DFT results

r2SCAN meta-GGA gives hexagonal La2O2S (P-3m1) (temperature: 300) a proportion of κ_L due to wave-like phonon tunnelling at room temperature (Boltzmann equation, r2SCAN) of 1 % and a four-phonon scattering rate of heat-carrying phonons normalized to their total rate at room temperature (Boltzmann equation, r2SCAN functional) of 4 %. r2SCAN meta-GGA predicts that Co2GeO6 (C2/m) has a calculated direct gap E_g^dir of 0.47 eV. r2SCAN meta-GGA gives triclinic KCO3 (P-1, #2) a highest Γ-point phonon frequency without LO–TO splitting of 1735 cm^-1, an absolute Raman efficiency of the dominant line in the 700–1400 cm⁻¹ window of 179.2 10⁻⁹ per cm and steradian, a total Raman dS/dΩ (non-LO modes, 700–1400 cm⁻¹) of 382.2 10⁻⁹ per cm and steradian and an area of the most intense Raman band in the 700–1400 cm⁻¹ range as a percentage of the full-spectrum area of 29 %. Boltzmann equation in r2SCAN predicts that BeRh2O4 (Fd-3m) (temperature: 300) has an average lattice thermal conductivity at room temperature from the Boltzmann transport equation with r2SCAN of 33.95 W/m-K, a r2SCAN phonon thermal conductivity κ_ph in the direction of poorest heat conduction at room temperature of 33.90 W/m-K, a max-to-min anisotropy ratio of the phonon thermal conductivity at room temperature from r²SCAN BTE calculations of 1.00, a mean fractional phonon linewidth at room temperature from r²SCAN Boltzmann transport calculations of 0.6 % and a proportion of κ_L due to wave-like phonon tunnelling at room temperature (Boltzmann equation, r2SCAN) of 2 %. r2SCAN, for the best-conducting or the mean polarisation predicts that Zr3P2Te (R-3m) (remark: above a zero of ε1 at 2.44 eV that is too damped to count) has a ħω_p of the lowest plasmon (most conductive polarisation or polarisation average) of 18.66 eV. r2SCAN+rVV10 gives rhombohedral La2CBr2 (R-3m, #166) (remark: without LO-TO splitting) a highest-frequency Γ mode without LO–TO splitting of 441 cm^-1. r2SCAN meta-GGA gives Y3B4F2 (Immm) a magnetization M of 0.00 μ_B/atom. DD-r2SCANH with spin-orbit coupling gives Cs2SnF6 (P-3m1) a smallest vertical gap relative to the band gap E_g, both from DD-r2SCANH of 0.00 eV. a constant relaxation time in r2SCAN with spin-orbit coupling gives trigonal CuCl (P3_121, #152) (temperature: 600, doping: 21) a Seebeck coefficient at 600 K and a hole concentration of 10²¹ cm⁻³ in the constant relaxation time approximation of 228 μV K⁻¹. r2SCAN meta-GGA predicts that hexagonal ZrNiP (P6_3/mmc, #194) has a D_calc of 6.80 g/cm^3, an E_hull (compound itself excluded from the hull) of -46 meV atom⁻¹, an atomization energy per atom of 5.83 eV/atom and a density of states at the Fermi level of 0.56 per eV per atom. r2SCAN meta-GGA gives orthorhombic CaTa2O6 (Pnma, #62) a D_calc of 7.41 g/cm^3, an E_hull (compound itself excluded from the hull) of -29 meV atom⁻¹ and an atomization energy per atom of 7.18 eV/atom. r2SCAN meta-GGA predicts that trigonal K2Nb2WO9 (P3m1, #156) has a magnetization M of 0.00 μ_B/atom. r2SCAN+rVV10, averaged at 300 K predicts that monoclinic Pb2HgO2Cl2 (C2/m, #12) has a ⟨m_h*⟩ of 1.05 m_0. r2SCAN meta-GGA gives KAu(BrO3)4 (P1) a D_calc of 4.12 g/cm^3, an E_hull (compound itself excluded from the hull) of 270 meV atom⁻¹ and an atomization energy per atom of 2.46 eV/atom. r2SCAN+rVV10 gives tetragonal BaSbI (P4/nmm, #129) a magnetization M of 0.00 μ_B/atom. When KNaNb2O6 (alloy, Amm2) is measured, the electronic permittivity is 4.8 (99% dense, 295 K, oscillator fit to infrared reflectivity and THz spectra). r2SCAN meta-GGA predicts that rhombohedral KNaNb2O6 (R3m, #160) has an electronic dielectric constant of 4.82, a lowest optical phonon frequency of -40 cm^-1 and a max. Gamma-point phonon frequency (incl. LO/TO splitting) of 924 cm^-1.